Within PBE+D3(BJ), Pb substituting for Al in MgZnAl4O8 (space group I-4m2) (1 in 8) (remark: doubtful) is found to have a total magnetization of the cell of 0.241 μB and a maximum spin magnetic moment on a single atom of 0.062 μB.
Zn2La (space group Fd-3m) was studied in r2SCAN+rVV10, where its electronic density of states near the Fermi level (within about 0.4 eV) equals 0.500 states/eV per atom.
Within EAM (force field), Co3Ag (space group Pmmn) is found to have a bulk modulus B0 of 159 GPa.
Within PBEsol+D3, calcite CaCO3 (space group R-3c) is found to have a cell volume per atom of 12.0 Å³/atom. As measured, it has a volume of 12.25 Å³/atom (295 K, diffraction).
Sr6AlGaN6 (space group P-6) was studied in r2SCAN, where its bulk modulus B0 equals 65 GPa.
Within revPBE+D3(BJ), In substituting for Sn (next to 2 S and 4 Se) in a sheet of Sn2GeSSe5 (16.7% In) is found to have a maximum spin magnetic moment on a single atom of 0.136 μB.
the HfO4W (010) surface (space group Cmmm) (13.9 Å thin film) was studied in PBE, where its electronic density of states near the Fermi level (within about 0.2 eV) equals 0.674 states/eV per atom.
IrPtSi2 (space group Pmc21) was studied in optB88-vdW (remark: doubtful: it includes the strain energy of another functional's geometry), where its enthalpy of formation equals -0.61 eV atom⁻¹.
Within LDA, the fct iron platinum (110) surface (5.7 Å thin film) is found to have an electronic density of states near the Fermi level (within about 0.2 eV) of 1.109 states/eV per atom and a maximum spin magnetic moment on a single atom of 3.034 μB.
O6Sr2TiZr (space group P4mm) was studied in mBJ, where its theoretical VBM–CBM gap equals 3.58 eV.
Within PW91, Ge3Sn5 (space group Cm) (remark: doubtful: it includes the strain energy of another functional's geometry) is found to have an enthalpy of formation of 0.12 eV atom⁻¹.
Within PBEsol, a neutral N vacancy (next to 1 Ga and 3 In) in GaInN2 (space group P3m1) (36-atom supercell, +1% in-plane biaxial strain, (0001)-oriented in the ordered crystal's frame) is found to have an average outward displacement of the defect's nearest neighbors of -0.075 Å and a maximum host-atom displacement Δr_max of 0.158 Å.
Within PET-MAD-S 1.6 (machine-learned potential), the (100) surface of MgZnF4 (space group Cmmm) (9.7 Å film) is found to have a γ_surf of 0.65 J/m2.
MoB4 (molybdenum tetraboride) (space group Immm) was studied in PBE, where its electronic density of states near the Fermi level (within about 0.4 eV) equals 0.102 states/eV per atom.
Within PBE+D3(BJ), the (110) face of GaAs (gallium arsenide) (18.4 Å thin film) is found to have an IP of 4.87 eV. When it is measured, the ionisation energy is 5.47 eV (single crystal, (110) face, cleaved surface, photoelectric yield spectra).
Within MACE-MPA-0 (machine-learned potential), the trigonal tellurium (10-11) surface (14.8 Å thin film) (remark: doubtful) is found to have a γ_surf of 0.38 J/m2.